MoPtMgO$_6$ in P$\bar{1}$ | r2SCAN+rVV10 | volume 10.7 Å³/atom
GaBe$_2$La$_2$Ge in P6$_3$mc | DFT (r2SCAN) | volume 21.4 Å³/atom
Zr3Nb2Ge3 in P63/mcm | DFT (r2SCAN) | volume 18.6 Å³/atom
FeMoCa in P2$_1$/m | DFT (r2SCAN) | volume 20.4 Å³/atom
MnPdPt2 in P4/mmm | DFT (r2SCAN) | volume 14.9 Å³/atom
Mn2Rh2S5 in C2/c | r2SCAN+rVV10 | volume 17.8 Å³/atom
V2Mn2C in P4/nmm | DFT (r2SCAN) | volume 11.7 Å³/atom
AuMg$_3$ in Pmmn | DFT (r2SCAN) | volume 18.9 Å³/atom; vs observed: AuMg3 (P-3c1): volume 19.96 Å³/atom (diffraction)